DFT results

| compound | symmetry | system | theory | volume per atom [Å^3/atom] | measured |
|---|---|---|---|---|---|
| tetragonal zirconia | - | under 6 GPa | PET-OMAD-S (machine-learned potential) | 10.7 | ZrO2 (P42/nmc) at ambient pressure: volume = 11.13 Å³/atom (diffraction) |
| PdAuAgSb | R-3m | under 5 GPa | PET-OMAD-S (machine-learned potential) | 17.2 | - |
| ThB12 (thorium dodecaboride) | Fm-3m | - | r2SCAN+SOC | 8.4 | - |
| TiNbO4 | I-4m2 | under uniaxial strain of +0.8% in the [110] direction | WC | 12.2 | - |